Calculated properties

monoclinic ZrO2 [P21/c] by SevenNet-l3i5 (machine-learned potential) => Hill shear modulus 79.91 GPa, Hill Young's modulus EH 208.0 GPa, νH 0.301, polycrystalline longitudinal sound velocity 7.099 km/s, transverse acoustic velocity vT in polycrystalline form 3.786 km/s, ΘD (elastic) 546.5 K; vs experimental value: shear modulus 97 GPa (baddeleyite), Young's modulus 240 GPa (monoclinic, ceramic), Poisson's ratio 0.3 (monoclinic, ceramic); ZrO2 (phase not stated): longitudinal speed of sound 7020 m/s (ceramic, sample density 5.70 g/cm3), transverse speed of sound 3660 m/s, or 3.66 km/s (ceramic, sample density 5.70 g/cm3)
BSbO4 [I-4] by PBEsol => Hill shear modulus 20.63 GPa, Hill Young's modulus EH 51.70 GPa, second-order elastic constant C11 78.45 GPa, second-order elastic constant C12 -2.05 GPa, second-order elastic constant C13 28.24 GPa
SnGe3Si8 [P3m1] by GFN1-xTB (tight binding) => Hill shear modulus 34.63 GPa, Hill Young's modulus EH 90.07 GPa, second-order elastic constant C11 122.2 GPa, second-order elastic constant C12 50.40 GPa, second-order elastic constant C13 47.16 GPa, second-order elastic constant C33 144.9 GPa
Ga2Zn2Ca [P4/nmm] by SevenNet-l3i5 (machine-learned potential) => Hill shear modulus 14.99 GPa, Hill Young's modulus EH 41.38 GPa, second-order elastic constant C11 74.15 GPa, second-order elastic constant C12 44.42 GPa, second-order elastic constant C13 49.18 GPa, second-order elastic constant C33 89.74 GPa
Co3MgO4 [P3m1] by PET-OMat-S (machine-learned potential) => Hill shear modulus 27.11 GPa, Hill Young's modulus EH 76.02 GPa, second-order elastic constant C11 176.4 GPa, second-order elastic constant C12 128.8 GPa, second-order elastic constant C13 98.76 GPa, second-order elastic constant C33 165.6 GPa
ordered W0.2Mo0.8C [Amm2] by MACE-MPA-0 (machine-learned potential) => Hill shear modulus 167.7 GPa, Hill Young's modulus EH 439.6 GPa, νH 0.310, polycrystalline longitudinal sound velocity 7.761 km/s, transverse acoustic velocity vT in polycrystalline form 4.069 km/s, ΘD (elastic) 622.9 K
Mo3Hf3C4Si2 [P-3m1] by SevenNet-l3i5 (machine-learned potential) => Hill shear modulus 90.02 GPa, Hill Young's modulus EH 236.3 GPa, second-order elastic constant C11 321.6 GPa, second-order elastic constant C12 158.8 GPa, second-order elastic constant C13 165.4 GPa, second-order elastic constant C33 274.1 GPa
PdCoPt [Imm2] by PET-OMat-S (machine-learned potential) => Hill shear modulus 73.52 GPa, Hill Young's modulus EH 193.5 GPa, νH 0.316, polycrystalline longitudinal sound velocity 4.402 km/s, transverse acoustic velocity vT in polycrystalline form 2.282 km/s, ΘD (elastic) 314.5 K
2H-Si0.5Ge0.5 by PET-MAD-S 1.6 (machine-learned potential) => Hill shear modulus 49.00 GPa, Hill Young's modulus EH 122.1 GPa, energy relative to the P3m1 phase 11.87 meV atom⁻¹
wurtzite GaN by PET-MAD-S 1.6+D3(BJ) (machine-learned potential) => Hill shear modulus 110.0 GPa, Hill Young's modulus EH 277.1 GPa, second-order elastic constant C11 353.0 GPa, second-order elastic constant C12 130.3 GPa, second-order elastic constant C13 95.07 GPa, second-order elastic constant C33 387.2 GPa; vs experimental value: shear modulus 121 GPa (wurtzite, single crystal, indentation), Young's modulus 294 GPa, C11 390 GPa (single crystal, 300 K), C12 145 GPa (298 K), C13 106 GPa (wurtzite), C33 400 GPa (298 K)
PbCo3MnGe3 [R3] by MACE-MPA-0 (machine-learned potential) => Hill shear modulus 36.75 GPa, Hill Young's modulus EH 98.31 GPa, second-order elastic constant C11 160.2 GPa, second-order elastic constant C12 73.32 GPa, second-order elastic constant C13 73.41 GPa, second-order elastic constant C33 148.2 GPa
TaAlSr2O6 [P4/mmm], in the unit cell of Ba2AlTaO6 by PBEsol => Hill shear modulus 99.59 GPa, Hill Young's modulus EH 241.2 GPa, second-order elastic constant C11 298.9 GPa, second-order elastic constant C12 74.46 GPa, second-order elastic constant C13 76.60 GPa